Formula	Space group	Case	Functional	Remark	Result	expt.
Hf2TiN2	R-3m, #166	fixed Hf2ZrN2 cell	r²SCAN+rVV10	-	density of states within about 0.2 eV of the Fermi level 0.437 states/eV per atom	-
L12 Pt3Pd	-	-	DFT (PBEsol)	-	density of states within about 0.2 eV of the Fermi level 1.812 states/eV per atom; shear modulus (Hill average) 71.59 GPa; Young's modulus (Hill average) 197.2 GPa; elastic constant C11 337.9 GPa; elastic constant C12 233.6 GPa; elastic constant C44 88.54 GPa	-
MgYZn2Hg	I-4m2	-	hybrid DFT (HSE06)	-	density of states within about 0.2 eV of the Fermi level 0.444 states/eV per atom	-
YAuZnAl2	I4mm	on the lattice of YCuZnAl2	DFT (PBEsol)	-	density of states within about 0.2 eV of the Fermi level 0.374 states/eV per atom; Drude plasma energy (mean over directions) 5.480 eV; Drude plasma energy (in the basal plane) 5.599 eV; Drude plasma energy (along c) 5.233 eV; resistivity times mean free path, ρλ (mean over directions) 12.57 10⁻¹⁶ Ω m²; resistivity times mean free path, ρλ (in the basal plane) 12.13 10⁻¹⁶ Ω m²	-
SrAg5	P6/mmm, #191	(11-20) in-plane biaxial strain of -1.5%	DFT (PBEsol)	-	density of states within about 0.2 eV of the Fermi level 0.409 states/eV per atom; energy relative to the unstrained cell 3.089 meV/atom; mean in-plane stress, positive in tension -1.680 GPa	-
TiRh2Ni	P4/mmm, #123	-	r²SCAN+rVV10	-	density of states within about 0.2 eV of the Fermi level 0.840 states/eV per atom; mean Fermi velocity 3.574 10⁵ m/s	-
ordered Hf0.5Zr0.5Se1.5Te0.5	P3m1, #156	-	LDA+SOC	-	density of states within about 0.2 eV of the Fermi level 0.208 states/eV per atom	-
NbTa2Mo	Fm-3m, #225	fixed NbW2Mo cell	rev-vdW-DF2	-	density of states within about 0.2 eV of the Fermi level 1.015 states/eV per atom; mean Fermi velocity 6.303 10⁵ m/s	-
Sc2SnAs	R-3m, #166	-	mBEEF	-	density of states within about 0.2 eV of the Fermi level 0.328 states/eV per atom; mean Fermi velocity 5.715 10⁵ m/s	-
TaCo2Al	Fm-3m	-	hybrid DFT (HSE06)	-	density of states within about 0.2 eV of the Fermi level 0.151 states/eV per atom; spin polarisation near the Fermi level 82.79 %; largest spin moment on one atom 1.373 μB	ordered moment 0.75 μB (for Co)
HfNb3CN3	Amm2, #38	-	TM	-	density of states within about 0.2 eV of the Fermi level 0.304 states/eV per atom	-
3R-tantalum disulfide	R3m, #160	uniaxial strain ε = -2% along [0001]	LAK	-	density of states within about 0.2 eV of the Fermi level 0.729 states/eV per atom; mean Fermi velocity 2.740 10⁵ m/s	-
SrAuSi	I-4m2, #119	-	HSE12s	-	density of states within about 0.2 eV of the Fermi level 0.529 states/eV per atom	-
Gd3ScO	Pm-3m	+1.2% biaxial strain in the (001) plane	PBEsol+SOC	not the ground state	density of states within about 0.2 eV of the Fermi level 1.091 states/eV per atom; largest spin moment on one atom 6.821 μB; largest orbital moment on one atom, in size 0.054 μB	-
Zr2TiAuN	P4/mmm, #123	-	DFT (PBEsol)	-	density of states within about 0.2 eV of the Fermi level 0.699 states/eV per atom; spin polarisation near the Fermi level 8.67 %; shear modulus (Hill average) 86.85 GPa; Young's modulus (Hill average) 224.4 GPa; elastic constant C11 337.9 GPa; elastic constant C12 94.85 GPa	-
Cd2Fe3Si	R-3m, #166	(0001) in-plane biaxial strain of +1.6%	mBEEF	-	density of states within about 0.2 eV of the Fermi level 0.455 states/eV per atom; spin polarisation near the Fermi level -31.66 %; largest spin moment on one atom 2.606 μB; mean in-plane stress, positive in tension 3.110 GPa	-